Simulation summary

r2SCAN meta-GGA run on marcasite FeS2 (space group Pnnm), +2.4% uniaxial strain along [010] finished: volume = 13.7 Å³/atom [measured: unstrained FeS2 (Pnnm): volume 13.61 Å³/atom (diffraction)]
PBEsol+DMFT run on NiSeO3 (space group Pnma) (remark: not the ground state) finished: largest lasting moment of a d shell in the paramagnet = 1.889 μB, largest instantaneous moment of a d shell = 1.921 μB
MS2 run on V2Re2C3 (space group C2/m) finished: density of states within about 0.2 eV of the Fermi level = 0.465 states/eV per atom
HSE06 hybrid DFT run on ZnCd4S4Se (space group P1), -1.5% uniaxial strain along [010] finished: calculated smallest direct gap = 2.096 eV, energy relative to the unstrained cell = 1.138 meV/atom, uniaxial stress, positive in tension = -0.844 GPa